DFT results

Formula	Symmetry	System	Method	Remark	Result	lab value
monoclinic B$_2$NP	No. 8	biaxial ε$_∥$ = +1.5%, (001) plane	GFN1-xTB (tight binding)	-	hole effective mass (harmonic mean over directions) 0.462 m_e; strain-induced change in total energy 6.070 meV/atom; average in-plane stress (tensile positive) 7.108 GPa	-
HfWN2	P3m1	-	LAK	-	DOS within ~0.2 eV of E$_F$ 0.214 states/eV per atom	-
cinnabar-type HgSe	No. 154	biaxial ε$_∥$ = -1%, (0001) plane	PBE+D3(BJ)	-	relative change in the (0001) interplanar spacing 0.860 %	-
hexagonal ErMg$_2$	No. 194	-	PBEsol	-	calculated density 4.574 g/cm^3; mean nearest-neighbor separation 3.166 Å; unit-cell parameter a 6.074 Å; unit-cell edge length c 9.812 Å; ⟨d⟩ from the Er site to its 16 NNs 3.585 Å	a = 6, c = 9.7 Å (diffraction)
monoclinic Nb$_2$TiVO$_8$	No. 8	biaxial ε$_∥$ = -1.6%, (001) plane	MACE-MPA-0 (machine-learned potential)	-	cell volume per atom 13.2 Å³ per atom	-
bcc Fe	No. 229	-	PBE	-	DOS within ~0.2 eV of E$_F$ 0.959 states/eV per atom; mean Fermi speed 3.956 10⁵ m/s; spin polarization near the Fermi level 47.80 %; arithmetic mean of the Voigt and Reuss shear moduli 86.46 GPa; Young's modulus E in the Hill approximation 225.7 GPa; elastic stiffness coefficient c$_{11}$ 278.6 GPa	shear modulus 81.6 GPa (293 K, soft), Young's modulus 211 GPa (bcc), C11 230 GPa (bcc)
Hf2Zr3O10	R-3m	+3% biaxial strain in the (0001) plane	RPBE	-	effective mass of electrons 0.92 m_e	-
orthorhombic ordered Sn$_{0.5}$Si$_{0.5}$O$_2$	No. 65	-1.5% biaxial strain parallel to (001), zero out-of-plane strain	PET-MAD-S 1.6 (machine-learned potential)	without LO-TO splitting	highest Γ-point phonon frequency 893 cm^-1	-
Fe5B2Si	I4/mcm	-	PET-OMat-S (machine-learned potential)	-	cell volume per atom 9.7 Å³ per atom	-
Ag2Se	Fm-3m	on the lattice of Ag2S	PBE	-	mean nearest-neighbor separation 2.702 Å; ⟨d⟩ from the Se site to its 8 NNs 2.702 Å	-
hexagonal Sc$_2$AlP$_3$	No. 187	-	PBE	-	DOS within ~0.2 eV of E$_F$ 0.183 states/eV per atom	-
LaAlO3	P3m1	-	PBE	-	effective mass of electrons 0.37 m_e	-
Eu4Cu3In8Ga8	P4/mmm	-	PBE+U	-	largest local spin magnetic moment μ$_{spin}$ 6.710 μ_B	-
cubic Si$_7$C	No. 215	biaxial ε$_∥$ = -1.6%, (111) plane	PBEsol	-	DOS within ~0.2 eV of E$_F$ 0.075 states/eV per atom; strain-induced change in total energy 6.998 meV/atom; average in-plane stress (tensile positive) -4.137 GPa	-
TaNiSi2	Pmn21	-	PBE	-	calculated density 9.143 g/cm^3; mean nearest-neighbor separation 2.433 Å; unit-cell parameter a 4.080 Å; b-axis length 5.351 Å; unit-cell edge length c 4.923 Å; ⟨d⟩ from the Ta site to its 11 NNs 2.761 Å	-
orthorhombic Y$_2$Sc$_4$AlN$_7$	No. 44	-	PET-OMAD-S (machine-learned potential)	-	ΔE$_f$ -1.80 eV atom⁻¹	-